{"compound": "monoclinic ordered In0.625Ga0.375Bi", "space_group": "C2/m", "method": "DFT-PBEsol", "ΔEf [eV/atom]": 0.08}
{"compound": "orthorhombic HfZr2CoNi2Al3", "space_group": "Amm2", "system": "biaxially strained by -2% in the (001) plane", "method": "optB88-vdW", "average DOS within approximately ±0.2 eV of the Fermi level [states/eV per atom]": 0.660}
{"compound": "hexagonal LaCu3Al2", "space_group": "P6/mmm", "method": "DFT-PBEsol", "GH [GPa]": 43.23, "Hill Young's modulus EH [GPa]": 113.4, "elastic stiffness constant C11 [GPa]": 134.7, "elastic stiffness constant C12 [GPa]": 75.66, "elastic stiffness constant C13 [GPa]": 74.61, "elastic stiffness constant C33 [GPa]": 195.5}
{"compound": "CuAu-ordered GaP0.5As0.5", "space_group": "P-4m2", "system": "biaxially strained by -2% in the (001) plane", "method": "PET-OMat-S (machine-learned potential)", "average volume per atom [Å³/atom]": 21.8}
{"compound": "CsInBiH", "space_group": "P3m1", "system": "+1% biaxial strain in the (0001) plane", "method": "DFT-HSE06", "50th-percentile optical transition energy [eV]": 3.239, "strain energy per atom [meV atom⁻¹]": 1.024, "mean in-plane stress (negative in compression) [GPa]": 0.548}
{"compound": "monoclinic Ba4Se3", "space_group": "C2/m", "system": "at the lattice parameters of Sr4Se3", "method": "DFT-r2SCAN", "average DOS within approximately ±0.2 eV of the Fermi level [states/eV per atom]": 0.575, "elastic stiffness constant C11 [GPa]": 61.41, "elastic stiffness constant C12 [GPa]": 41.09, "elastic stiffness constant C13 [GPa]": 35.91, "elastic stiffness constant C33 [GPa]": 49.54, "elastic stiffness constant C44 [GPa]": -2.77}
{"compound": "triclinic C10H8Br2Cl2N2Pt", "space_group": "P-1", "method": "HSE06+D3(BJ)", "average volume per atom [Å³/atom]": 12.9, "experimental value": "volume 13.07 Å³/atom (150 K, diffraction)"}
{"compound": "rhombohedral ZrIrNiSn", "space_group": "R3m", "system": "+2.4% axial strain in the [11-20] direction", "method": "DFT-PBEsol", "remark": "doubtful: the cells may differ in a second way, such as a distortion that only some of them made, so their differences needn't come from the stated change", "distance from zirconium to the closest atom in its first coordination shell [Å]": 2.746}
{"compound": "Pb2CdSeTe2", "space_group": "I4/mmm", "method": "DFT-PBEsol", "average DOS within approximately ±0.2 eV of the Fermi level [states/eV per atom]": 0.128}
{"compound": "YNbN2", "space_group": "P-6m2", "method": "DFT-HSE06", "calculated electronic band gap [eV]": 0.00}
{"compound": "hexagonal ordered Ba0.5Sr0.5CoO3", "space_group": "P-6m2", "method": "revTPSS", "remark": "doubtful: it includes the strain energy of another functional's geometry", "ΔEf [eV/atom]": -1.85}
{"compound": "triclinic C6Al2Cl10N2S4", "space_group": "P-1", "method": "r2SCAN+D3(BJ)", "calculated lowest direct band-gap energy E_dir [eV]": 0.914}
{"compound": "orthorhombic AuIn2", "space_group": "Pnma", "system": "biaxially strained by +2% in the (010) plane", "method": "DFT-PBEsol", "mean in-plane stress (negative in compression) [GPa]": 1.312}
{"compound": "orthorhombic ordered Cd0.25Hg0.75S0.25Te0.75", "space_group": "Amm2", "method": "PET-OMat-S (machine-learned potential)", "average volume per atom [Å³/atom]": 34.2}
{"compound": "Nb4P5", "space_group": "I4/m", "system": "-1% biaxial strain in the (001) plane", "method": "PBEsol+DMFT", "calculated electronic band gap [eV]": 0.00}
{"compound": "orthorhombic VPd5", "space_group": "Cmmm", "system": "biaxially strained by -2.4% in the (100) plane", "method": "DFT-r2SCAN", "average volume per atom [Å³/atom]": 14.5}